Task: estimate the HSE06 result for a film with its surfaces parallel to the (101̄0) planes of Sn₂Ca (roughly 12 Å in thickness, outermost Sn sites occupied by Pb).
Answer: calculated band gap 0.0 eV

Task: estimate the WC result for HfBaAs₂ [R3̄m].
Answer: density of states within about 0.4 eV of the Fermi level 0.204 states/eV per atom

Q: What does MACE-MPA-0 (machine-learned potential) give for NiPdCaP₂ [I4̄m2] (remark: without LO-TO splitting)?
A: The top optical phonon is 370 cm-1.

Q: What does HSE06 give for a film with its surfaces parallel to the (100) planes of Mo₄W₄Nb₃ (film thickness ~14 Å, plane indexed on the ordered lattice)?
A: The calculated band gap is 0.0 eV.

Q: What does PET-OMat-S (machine-learned potential) give for a neutral Si vacancy (site 2 of 7) in Ir2Pt6GeSi7 [Pm] (32-atom cell, from the pure elements)?
A: The defect formation energy is 1.8 eV.

Task: estimate the PBEsol result for a (101̄0)-oriented surface of Cd₂MgSe₃ [P3̄m1] (10.3 Å thick layer).
Answer: calculated smallest direct gap 0.614 eV

Task: estimate the HSE06 result for a Cs-for-Ba substitution (Cs_Ba) (next to 4 Cl and 2 Si) in Ba₄SiCl₄ [C2/m] (1-in-12 replacement).
Answer: calculated widest gap near the Fermi level 0.534 eV and calculated gap between filled and empty levels 0.000 eV

Task: estimate the HSE06 result for a film with its surfaces parallel to the (110) planes of Cu₃Ag (approximately 8 Å thick, {100} in cubic notation, with rhodium replacing the outermost silver).
Answer: work function 4.5 eV

Task: estimate the r²SCAN+rVV10 result for Ga substituting for Zn in Sr3Pt7Zn2 [C2/m] (1 in 6).
Answer: substitution energy -0.4 eV

Task: estimate the HSE06 result for a (0 1 0)-oriented surface of VWO₄ [Pbcn] (5.5 Å thick layer) (remark: not the ground state).
Answer: largest spin moment on one atom 2.265 μB

Q: What does HSE06 give for a 2D form of PbI₂ [P3m1] (2L)?
A: The calculated smallest direct gap is 3.217 eV.
Measurements on PbI2 (R-3m) find a band gap of 2.8 eV (film, 2 layers, scanning tunnelling spectroscopy).

Task: estimate the PET-MAD-S 1.6 (machine-learned potential) result for a neutral Ta vacancy defect (Va_Ta) (site 2 of 2) in V₃NbTa₂N₆ [P6̄] (36-atom simulation cell, with respect to the elemental phases).
Answer: defect formation energy 4.8 eV

Task: estimate the r2SCAN result for a neutral S vacancy defect (Vac_S) in MgB₂S₄ [I4/m] (56-site supercell).
Answer: mean outward shift of the defect site's first shell of neighbours -0.233 Å and largest shift of a host atom 1.008 Å

Task: estimate the optPBE-vdW result for a neutral Ti vacancy (site 1 of 2) in Ti3SiO8 [P2/m] (48-atom cell, from the pure elements) (remark: doubtful: it includes the strain energy of another functional's geometry).
Answer: defect formation energy 14.1 eV

Task: estimate the PBEsol result for Ga₄Ag₂As₂Se₃S [C2].
Answer: shear modulus (Hill average) 24.38 GPa, Young's modulus (Hill average) 64.87 GPa, highest zone-centre vibration of the computed cell 311.4 cm⁻¹, energy of mixing from AgGa2AsSe2 and AgGa2AsS2 in the I-4m2 structure -0.585 meV/atom, Poisson's ratio (Hill average) 0.331 and longitudinal speed of sound in a polycrystal 4.209 km/s

Q: What does PBEsol give for a neutral Mg vacancy defect (Vac_Mg) (next to 4 Ga and 5 Mg) in Ga₂Mg₃Ba [P1̄] (36-atom simulation cell, with respect to the elemental phases)?
A: The defect formation energy is 1.4 eV.